formula	space group	system	theory	remark	result	measured
SbNbS₄	P6̄m2	+1% biaxial strain in the (0001) plane	DFT-LDA	-	mean atomic volume 19.6 Å3/atom	-
Ti₂Si₃C₅	R3m	+3% biaxial strain in the (0001) plane	DFT-LDA	-	directional harmonic mean hole mass ⟨1/mh*⟩⁻¹ 1.753 m_0	-
Pb₈S₂Se₃Te₃	Pmm2	-	DFT (PBE)	-	a 4.456 Å; unit-cell parameter b 8.912 Å; lattice constant c 12.89 Å; D_calc 7.595 g/cm3; nearest-neighbor distance averaged over all atoms 2.979 Å	-
Fe	Fm3̄m	-	DFT-LDA	-	D_calc 9.633 g/cm3; nearest-neighbor distance averaged over all atoms 2.388 Å; a 3.377 Å; minimum pair distance r_min around Fe sites 2.388 Å	Fe (α (bcc), Im-3m): density = 7.86 g/cm³
BiMn₂VO₇ (bismuth manganese vanadium oxide)	Cm	+1% biaxial strain in the (001) plane	MACE-MPA-0 (machine-learned potential)	-	mean atomic volume 13.0 Å3/atom	-
CsCl-type PtAl	-	-1.5% biaxial strain in the (001) plane	DFT-LDA	-	average DOS within approximately ±0.2 eV of the Fermi level 0.339 states/eV per atom; energy relative to the unstrained structure 0.171 meV atom⁻¹; ⟨σ∥⟩ (tension positive) 0.108 GPa	-
Pt-Ni-Al compound PtNiAl₃	P3m1	+2% biaxial strain in the (0001) plane	DFT (PBEsol)	-	average DOS within approximately ±0.2 eV of the Fermi level 0.222 states/eV per atom	-
Sb₄SeTe₅	-	isolated sheet, +1% biaxial strain in its plane	DFT (PBEsol)	-	theoretical minimum direct energy gap 0.859 eV	-
zinc blende CdTe	F4̄3m	at 4 GPa	GLLB-SC	-	electron effective mass 0.10 m_0	CdTe (F-43m) at ambient pressure: electron mass = 0.11 m_e (298 K)
TiSiC2	R3m	-	r2SCAN+rVV10	-	directional harmonic mean hole mass ⟨1/mh*⟩⁻¹ 1.388 m_0	-
Al₃AsSb₂	P3m1	+1.5% biaxial strain in the (11-20) plane	DFT (PBE)	-	strain along the (112̄0) plane normal -0.833 %	-
Mn₃Fe₃Ge₂ (manganese iron germanide)	P6̄m2	-4.5% uniaxial strain along [0001], other dimensions held	DFT (PBEsol)	-	nearest-neighbor distance averaged over all atoms 2.425 Å; min. Mn–1NN distance 2.410 Å; distance from Mn to its farthest first-shell neighbor 2.645 Å	-
CdZnCl₂Br₂	Cm	+3% biaxial strain in the (100) plane	PET-MAD-S 1.6+D3(BJ) (machine-learned potential)	-	energy relative to the unstrained structure 10.91 meV atom⁻¹; ⟨σ∥⟩ (tension positive) 2.273 GPa	-
MgZn3O4	Cm	-1.2% biaxial strain in the (100) plane	rigid-ion Morse (force field)	without LO-TO splitting	highest phonon wavenumber at q = 0 (without LO–TO splitting) 661 cm^-1	-
CdSnSbBi	Pmm2	-2% biaxial strain in the (100) plane	rev-vdW-DF2	-	mean atomic volume 28.2 Å3/atom	-
HfZrTi₂N₄ (hafnium zirconium titanium nitride)	Cccm	-	MACE-MPA-0 (machine-learned potential)	-	E_form -1.75 eV per atom	-
CrCl₂ (chromium chloride)	Pnn2	-	DFT (PBEsol)	-	mean atomic volume 21.3 Å3/atom	CrCl2 (Pnnm): volume = 22.88 Å³/atom (diffraction)
HfZrO₄ (hafnium zirconium oxide)	I4̄2m	-	MACE-MPA-0 (machine-learned potential)	-	E − E(Pmmn ordering) -0.602 meV atom⁻¹	-
AuCdSb (gold cadmium antimonide)	F4̄3m	-	DFT (PBEsol)	-	mean atomic volume 23.4 Å3/atom	-
Fe-Co-Pt compound Fe₂CoPt	Cmcm	-	DFT (PBE)	-	average DOS within approximately ±0.2 eV of the Fermi level 0.770 states/eV per atom; spin polarization ratio near the Fermi energy -56.22 %; maximum local spin moment 2.722 μB	-
HfSnSe₂S₂	-	isolated sheet, +1.6% uniaxial strain in its plane, at right angles to a shortest lattice vector	HSE06 hybrid DFT	-	theoretical minimum direct energy gap 1.091 eV	-
W₂Se₃S	-	isolated sheet, +4.8% biaxial strain in its plane	r2SCAN meta-GGA	-	directional harmonic mean hole mass ⟨1/mh*⟩⁻¹ 1.244 m_0; energy relative to the unstrained structure 66.35 meV atom⁻¹; average in-plane stress (tensile positive) 6.574 N/m	-
spinel ZnCr2S4	Fd-3m	-1.5% uniaxial strain along [001]	PET-OMat-S (machine-learned potential)	without LO-TO splitting	highest phonon wavenumber at q = 0 (without LO–TO splitting) 371 cm^-1	-
GeS	-	sheet, -0.8% uniaxial strain in its plane, at right angles to a shortest lattice vector	DFT-LDA	-	electron affinity 3.76 eV	-
W₃MoSe₁₂ (tungsten molybdenum selenide)	P4/mmm	-	PET-MAD-S 1.6 (machine-learned potential)	-	isotropic shear modulus μ (Hill approximation) 23.92 GPa; E_VRH 65.08 GPa; second-order elastic constant C11 175.8 GPa; second-order elastic constant C12 29.50 GPa; second-order elastic constant C13 28.75 GPa; second-order elastic constant C33 174.4 GPa	-
MoSnSe₄ (molybdenum tin selenide)	-	isolated sheet	DFT (PBE)	-	average DOS within approximately ±0.2 eV of the Fermi level 0.559 states/eV per atom	-
TlPO₃	P4̄2₁c	+0.5% uniaxial strain along [001]	DFT (PBEsol)	-	a 7.569 Å; lattice constant c 11.13 Å; D_calc 5.904 g/cm3; nearest-neighbor distance averaged over all atoms 1.773 Å; min. P–1NN distance 1.497 Å; distance from P to its farthest first-shell neighbor 1.625 Å	unstrained TlPO3 (P-421c): a = 7.635, c = 11.087 Å
Bi₂Os₂O₇ (bismuth osmium oxide)	Fd3̄m	-	DFT (PBEsol)	-	E_form -1.13 eV per atom	-
HfZrN₂ (hafnium zirconium nitride)	P6̄m2	+1.6% biaxial strain in the (0001) plane	DFT-LDA	-	a 3.172 Å; lattice constant c 5.341 Å; D_calc 10.62 g/cm3; nearest-neighbor distance averaged over all atoms 2.261 Å; min. Zr–1NN distance 2.278 Å; distance from Zr to its farthest first-shell neighbor 2.278 Å	-
Ni-Ag-Cu-Al compound Ni₃Ag₂Cu₃Al₄	P3m1	-	MACE-MPA-0 (machine-learned potential)	-	second-order elastic constant C44 33.66 GPa; Poisson's ratio (Hill) 0.390; longitudinal sound velocity vl (polycrystalline) 4.676 km/s; aggregate shear-wave velocity VS 1.985 km/s; θD from elastic constants 281.3 K	-
Fe-Au compound FeAu₇	Fm3̄m	-	PET-OMat-S (machine-learned potential)	not the ground state	isotropic shear modulus μ (Hill approximation) 13.91 GPa; E_VRH 40.36 GPa; second-order elastic constant C11 145.7 GPa; second-order elastic constant C12 131.1 GPa; second-order elastic constant C44 21.40 GPa; Poisson's ratio (Hill) 0.451	-
Y₂InGaSe₆ (yttrium indium gallium selenide)	P6̄m2	-	HSE06 hybrid DFT	-	theoretical bandgap 0.32 eV	-